Simulation summary

Crystal; Space group; Theory; Remark; Highest optical phonon frequency at Γ [cm-1]; observed
MgO; P3m1; GGA-PBEsol; without LO-TO splitting; 660; MgO (rocksalt, Fm-3m): highest zone-centre phonon = 396 cm⁻¹ (single crystal, 300 K, infrared spectroscopic ellipsometry)